According to DFT-PBE, ZrTiN2Cl2 [Pmm2] has a volume per atom of 20.9 Å³/atom. At the DFT-r2SCAN level, Hf3AlC2 MAX phase [P63/mmc] shows a volume per atom of 15.2 Å³/atom. According to DFT-PBE, MnFeCoAs [F-43m] has a volume per atom of 11.8 Å³/atom. At the DFT-PBE level, CsB3S5 [C2] shows a volume per atom of 24.9 Å³/atom. At the r²SCAN+rVV10 level, BiThTe [P4/nmm] shows a volume per atom of 31.1 Å³/atom. At the DFT-r2SCAN level, CaEuO2 [P4/mmm] shows a volume per atom of 15.1 Å³/atom. At the DFT-r2SCAN level, KAgF2 [Fd-3m] shows a volume per atom of 16.6 Å³/atom. According to DFT-r2SCAN, Ce2CdSb4 [P-4m2] has a volume per atom of 29.7 Å³/atom. According to DFT-r2SCAN, ZnHfF6 [P42/m] has a volume per atom of 11.1 Å³/atom. At the DFT-PBE level, MnCoP [F-43m] shows a volume per atom of 12.2 Å³/atom. When MnCoP (Pnma) is measured, the volume is 11.64 Å³/atom (diffraction). According to DFT-r2SCAN, Ir2Pt5B [P-6m2] has a volume per atom of 14.0 Å³/atom. According to DFT-r2SCAN, LaIrSi2 [Cmcm] has a volume per atom of 19.5 Å³/atom.